Within PET-OMAD-S (machine-learned potential), Y2SiGe2 in C2/m is found to have a volume per atom of 20.4 Å3/atom. YZr5N6 (010) in #12 (4.9 Å thin film) was studied in DFT (r2SCAN), where its mean density of states in a window of roughly ±0.2 eV centred on EF equals 0.584 states/eV per atom. MnFe5Pt2Ni8 in #1 was studied in MACE-MPA-0 (machine-learned potential), where its volume per atom equals 12.1 Å3/atom. A neutral Rh vacancy in Gd4RhIn in F-43m (24-atom cell) was studied in DFT-PBEsol, where its mean density of states in a window of roughly ±0.4 eV centred on EF equals 1.871 states/eV per atom, its DOS spin polarization near EF equals -43.44 %, its total magnetization of the cell equals 116.7 μB and its maximum local spin moment equals 7.241 μB. MgGa3 (111) in #221 (9.5 Å thin film) was studied in BEEF-vdW (remark: doubtful: the k-mesh, or the interpolation on it, may be too coarse), where its mean density of states in a window of roughly ±0.2 eV centred on EF equals 0.394 states/eV per atom. Substitutional Fe on the Ni site in Pd2Ni2GeSi in #99 (substituted fraction x = 1/8) was studied in hybrid DFT (HSE06), where its mean density of states in a window of roughly ±0.4 eV centred on EF equals 0.199 states/eV per atom. MnAl5 (10-10) in #189 (12.1 Å thin film) was studied in DFT (r2SCAN), where its mean nearest-neighbour (NN) spacing equals 2.563 Å, its slab thickness d between the centres of the outermost atoms equals 10.67 Å and its shortest nearest-neighbor distance equals 2.530 Å. Within DFT-PBEsol, GdO2 (010) in #12 (3.9 Å thin film) is found to have a mean nearest-neighbour (NN) spacing of 1.908 Å, a slab thickness d between the centres of the outermost atoms of 2.031 Å and a shortest nearest-neighbor distance of 1.485 Å. Within HSEsol, Sc4SnBiN2 in #187 is found to have a mean density of states in a window of roughly ±0.4 eV centred on EF of 0.376 states/eV per atom. Within HISS, chromium(II) bromide (001) in #136 (3.7 Å thin film) is found to have a conduction band minimum below the vacuum level of 3.68 eV. Within DFT-PBEsol, ordered Ba0.5Ca0.5As (11-20) in #187 (7.1 Å thin film) (remark: doubtful: the cells may differ in a second way, such as a distortion that only some of them made, so their differences needn't come from the stated change) is found to have a surface formation energy of 0.82 J m-2. A nanosheet of In6TeS2Se3 was studied in r2SCAN+D3(BJ)-ATM+SOC, where its calculated maximum gap around the Fermi energy equals 1.786 eV and its calculated electronic gap between occupied and empty levels equals 1.786 eV. Within DFT-PBEsol, AuGaSe2 (101) in #121 (10.3 Å thin film) is found to have a valence band maximum below the vacuum level of 5.81 eV. Sr2PdCuAs2 (11-20) in #187 (8.4 Å thin film) was studied in DFT-PBEsol, where its mean density of states in a window of roughly ±0.2 eV centred on EF equals 0.560 states/eV per atom. Pd5CuIn4 (110) in #123 (4.5 Å thin film) was studied in DFT (r2SCAN), where its surface formation energy equals 0.98 J m-2. Substitutional Bi in black phosphorus in #64 (substituted fraction x = 1/24) was studied in rev-vdW-DF2, where its substitution energy equals 0.63 eV. Cs2WO2F4 (010) in #12 (9.2 Å thin film) was studied in HISS, where its conduction band minimum below the vacuum level equals 2.72 eV. A nanosheet of ScTeSe4 in #12 (2-layer stack) was studied in r2SCAN+rVV10, where its workfunction equals 6.08 eV. A neutral Zr-site vacancy in ZrTaNb2 in #123 (32-atom supercell) was studied in DFT (r2SCAN), where its average outward displacement of the defect's nearest neighbors equals -0.100 Å and its greatest distance moved by any host atom equals 0.258 Å. Within HSE12s, substitutional Ti on the vanadium site in BaV2P4O14 in #2 (substituted fraction x = 1/4) is found to have a calculated electronic gap between occupied and empty levels of 1.830 eV, a total magnetization of the cell of 7 μB and a maximum local spin moment of 1.674 μB. Within DFT (r2SCAN), a neutral O interstitial in Ag2AuGaF6 in C2/m (30-atom cell, from the pure elements) is found to have a defect formation enthalpy ΔHf of 1.70 eV. Within r2SCAN+rVV10, substitutional Ca on the Na site (site 2 of 2) in Na3Sn2F6Cl in #167 (substituted fraction x = 1/6) (remark: doubtful: the cells may be in different spin or electronic states, so their differences needn't come from the stated change) is found to have a calculated maximum gap around the Fermi energy of 1.550 eV. In experiments on undoped Na3Sn2F6Cl (R-3c), the optical gap is 3.88 eV (UV-vis-NIR diffuse reflectance edge). Within DFT (r2SCAN), a neutral Fe vacancy in FeCo3 in P4/nmm (32-atom cell) is found to have an average outward displacement of the defect's nearest neighbors of -0.022 Å and a greatest distance moved by any host atom of 0.074 Å. K3Sb2 in #15 was studied in r2SCAN+rVV10, where its volume per atom equals 38.3 Å3/atom. Rb2TiBr4I2 (010) in #12 (3.7 Å thin film) was studied in N12-SX, where its calculated band gap equals 2.49 eV. Substitutional vanadium on the W site in hP12-tungsten diboride (substituted fraction x = 1/16) was studied in hybrid DFT (HSE06), where its substitution energy equals -1.45 eV. Within DFT-PBEsol, a neutral Al-site vacancy in ScGa3Al2N6 in #115 (48-atom supercell) is found to have a calculated maximum gap around the Fermi energy of 0.997 eV and a calculated electronic gap between occupied and empty levels of 0.336 eV. Co2PtTe6 (11-20) in #162 (10.0 Å thin film) was studied in DFT-PBEsol, where its calculated band gap equals 0.00 eV. The (10-10) surface of Sr2RuGa3 in P63/mmc (9.9 Å film) was studied in DFT (r2SCAN), where its surface formation energy equals 0.71 J m-2. IrNiCu2 (110) in #99 (3.7 Å thin film) was studied in hybrid DFT (HSE06), where its net magnetic moment μ equals 0.58 μB per atom. Pb4SSe2Te in #160 was studied in DFT-PBEsol, where its calculated Eg^dir equals 0.306 eV. Within OFR2, Cd3SSe2 (010) in #9 (12.7 Å thin film) (remark: doubtful: it includes the strain energy of another functional's geometry) is found to have a surface formation energy of 0.41 J m-2.